First-principles data

Q: What does DFT-PBE give for Pb2ScTaS6 (C2/m) (-0.5% uniaxial strain along [100]) (remark: doubtful: the k-points may have missed a band edge, or a crossing of bands)?
A: The calculated band gap is 0.65 eV.

Task: estimate the PBEsol0 result for diamond (carbon) (+3.6% equibiaxial strain in (001)).
Answer: calculated band gap 4.68 eV
Experiment gives C (diamond, Fd-3m) a band gap of 5.47 eV (undoped).

Task: estimate the B3LYP result for trigonal GaIn$_{3}$Te$_{2}$Se$_{2}$ (P3m1, #156) (+3% equibiaxial strain in (0001)) (remark: doubtful: the step to a band edge, which was taken from another method's bands, may not hold here).
Answer: calculated band gap 0.15 eV

Q: What does revPBE+D3(BJ) give for orthorhombic KCsCl$_{2}$ (Cmcm, #63) (constrained to the CsAgCl$_{2}$ lattice)?
A: The calculated band gap is 4.98 eV.

Task: estimate the DFT (LDA) result for BeAl (P-6m2) (at 2 GPa).
Answer: calculated band gap 0.00 eV

Task: estimate the GW (G0W0 from LDA) result for 2H-stannic sulfide (+0.8% equibiaxial strain in (0001)).
Answer: calculated band gap 2.03 eV
In the lab, unstrained SnS2 (P-3m1) shows a band gap of 2.2 eV (298 K, direct).

Task: estimate the r²SCAN+D3(BJ)-ATM result for HfTiO4 (Pmc21) (-0.75% biaxial strain in the (100) plane).
Answer: calculated band gap 3.18 eV
Experimentally, HfTiO4 (orthorhombic, Pbcn) has an optical gap of 3.42 eV (film, annealed, indirect allowed transition, XPS Hf:Ti 0.38:0.62, optical absorption).

Task: estimate the PBE+D3(BJ) result for MgGeN2 (P3m1) (at 12 GPa).
Answer: calculated band gap 0.62 eV
Experimentally, MgGeN2 (Pna21) has a band gap of 4.28 eV (film, optical transmittance).

Q: What does PBE+D3 give for tetragonal calcium hydride bromide (P4/nmm, #129) (+2% equibiaxial strain in (001))?
A: The calculated band gap is 3.86 eV.

Task: estimate the DFT (LDA) result for tetragonal BiNaRb$_{2}$Cl$_{6}$ (P4/mmm, #123) ((001) plane strained biaxially by +2%, remaining dimensions unchanged).
Answer: calculated band gap 1.34 eV

Q: What does hybrid DFT (HSE06) give for hexagonal moly disilicide?
A: The calculated band gap is 0.57 eV.

Q: What does GW (G0W0 from PBE) give for hexagonal WMoS$_{4}$ (P$\bar{6}$m2, #187) (-1% equibiaxial strain in (0001))?
A: The calculated band gap is 1.32 eV.
As measured, unstrained WMoS4 (alloy, P63/mmc) has a band gap of 1.4 eV (photoluminescence at ambient conditions).